Calculated properties

1. CsCdBr3 (space group P63/mmc): HSE06 mean atomic volume 36.7 Å3/atom; vs experiment: CsCdBr3 (P63mc): volume = 34.87 Å³/atom (293 K, diffraction)
2. L12 Ni₃In: PBEsol magnetic moment 0.17 μB per atom
3. ordered TlHg₀.₅Zn₀.₅F₃ (space group #148): HSE06 E_form -1.92 eV atom⁻¹
4. LiPb2NbO5 (space group I4mm): vdW-DF-cx volumetric mass density 6.90 g cm⁻³